Simulation summary

## Li2PdO2 in Immm, (010) surface, 5.7 Å film
PBE results
IP: 4.20 eV

## trigonal ScCu2InO4 in P-3m1, trigonal, (0001) biaxial strain, ε∥ = -1%
PBEsol results
lattice parameter a: 3.220 Å
unit-cell parameter c: 11.48 Å

## monoclinic WReSe4 in Cm, monoclinic, nanosheet, layer number N = 1
r2SCAN results
vacuum work function: 4.44 eV

## Pd8Sn3PbGe4 in Cm
LDA results
atomic volume: 17.2 Å³/atom

## ThCo2As2 in P4/nmm, (100) surface, 6.2 Å film
PBEsol results
mean nearest-neighbor separation: 2.421 Å
slab thickness between the outermost nuclei: 4.640 Å
shortest interatomic contact: 2.242 Å

## alpha-cristobalite GeO2 in P41212, (001) surface, 7.2 Å film
HSE06@PBE results
calculated smallest direct gap: 4.155 eV
lab value: bulk GeO2 (rutile, P42/mnm): band gap = 4.68 eV (10 K, optical absorption)

## In2AlN3, thin film exposing the (100) face, roughly 10 angstroms thick, using the ordered phase's crystallographic axes
PBE results
IP: 5.16 eV

## HfZrTi2O8 in Imm2
PBE results
orientationally averaged electronic relative permittivity εr,∞: 6.237
polarization-averaged long-wavelength refractive index: 2.497

## cubic VCo2Sn in Fm-3m, cubic, (1 1 0)-oriented surface, d_slab = 4.3 Å
r2SCAN results
remark: doubtful
vacuum work function: 4.43 eV

## monoclinic AlGaO3 in C2/m, (100) surface, 15.7 Å film
HSE06@PBE results
IP: 8.12 eV

## AlBN2 in Cm
LDA results
heat of formation: -1.34 eV per atom

## hexagonal Laves phase Be2V, (10-10)-oriented surface, d_slab = 3.8 Å
PBE results
vacuum work function: 4.27 eV

## Zr3Si2, (100) film, about 11 Å thick, with As for the outermost Si
PBE results
vacuum work function: 3.69 eV

## hexagonal BaS in P63/mmc, hexagonal, (11-20)-oriented surface, d_slab = 4.4 Å
MACE-MPA-0 (machine-learned potential) results
γ_surf: 0.42 J m-2

## zinc blende SiGe, Ge_i^{×} center, supercell size: 32 atoms, chemical potential limit: Si-rich
LDA results
remark: doubtful: it includes the strain energy of another functional's geometry
energy of formation: 3.33 eV

## monoclinic HfSnS4 in P21, monoclinic, (1 0 0)-oriented surface, d_slab = 6.2 Å
HSE06@PBE results
CBM depth below vacuum: 4.81 eV